1. AlMnBi2O6 (P4/mmm), at a pressure of 8 GPa: PBEsol net magnetic moment 0.3 μB per atom
2. NbTiO4 (I-4m2): HSEsol net magnetic moment 0.1 μB per atom
3. L10 FePt: revTPSS (remark: not the ground state) net magnetic moment 0.0 μB per atom [experiment: net moment = 1.7 μB/atom]
4. Mn2AsCl (P4mm), [110]–[001] shear strain: +4.5%: LDA net magnetic moment 0.0 μB per atom